bct Sn [I4/mmm], under biaxial strain of +1.2% in the (110) plane by GFN1-xTB (tight binding) (remark: doubtful: it relaxed to a cell whose proportions differ from the given one's by over 8%) => energy difference ΔE with respect to the unstrained lattice 2.993 meV per atom, mean biaxial stress (tension positive) 1.286 GPa
ordered Sn0.25Si0.75O2 [P2/m], +1.6% equibiaxial strain in (001), other strain components zero by PBE => me* 0.39 m_e
clinoenstatite (MgSiO3) by r2SCAN => shortest O–neighbor distance in the first coordination shell 1.589 Å, maximum distance from O to its first-shell neighbors 1.681 Å
lutetium tantalum oxide (LuTaO4) [Cmmm] by WC => volume per atom 12.8 A^3/atom [expt.: LuTaO4 (P2/c): volume 11.92 Å³/atom (diffraction)]
Sc2AlP3 [P-6m2], on the lattice of Sc2AlAs3 by PBE => N(E) within ~0.2 eV of EF 0.184 states/eV per atom
rock-salt CsBr [Fm-3m] by GW (G0W0@LDA) => calculated band gap 6.66 eV [expt.: CsBr (CsCl type, Pm-3m): band gap 7.3 eV (mostly low-temperature values)]
YFe2SiC [Cmcm] by PBE => a-axis length 3.748 Å, unit cell dimension b 10.40 Å, lattice parameter c 6.764 Å
MoOS [F-43m] by PBE0@PBE => magnetization M 0.67 μB per atom
ordered SrGa1.5Al2.5 [P2], at 1 gigapascals by PBEsol => N(E) within ~0.2 eV of EF 0.235 states/eV per atom
KInP2S7 [C2] by PBEsol => calculated band gap 2.07 eV
zincblende ZnS [F-43m] by GW (G0W0@PBE) => calculated smallest direct gap 3.402 eV [expt.: band gap 3.8 eV (zincblende, direct)]
RuNiCuAl3 [P4mm] by PBEsol => volume per atom 12.7 A^3/atom
RuNi2Cu intermetallic [R3m] by MACE-MPA-0 (machine-learned potential) => elastic modulus C44 82.01 GPa, VRH Poisson's ratio 0.309, longitudinal sound velocity vl (polycrystalline) 5.798 km/s, aggregate shear-wave velocity VS 3.048 km/s, elastic Debye temperature θD 442.1 K
manganese bromide (MnBr2), freestanding sheet, using the FeBr2 cell parameters by revPBE => magnetization M 1.67 μB per atom
NaMnO2 [P-1], +0.5% uniaxial strain along [001] by PBE+U => largest on-site spin moment 3.854 μB [expt.: unstrained NaMnO2 (P-1): ordered moment 2.92 μB (for Mn, neutron powder diffraction)]
ordered AlAs0.5Sb0.5 [R3m], under biaxial strain of +0.75% in the (0001) plane by PET-OMat-S (machine-learned potential) => volume per atom 27.1 A^3/atom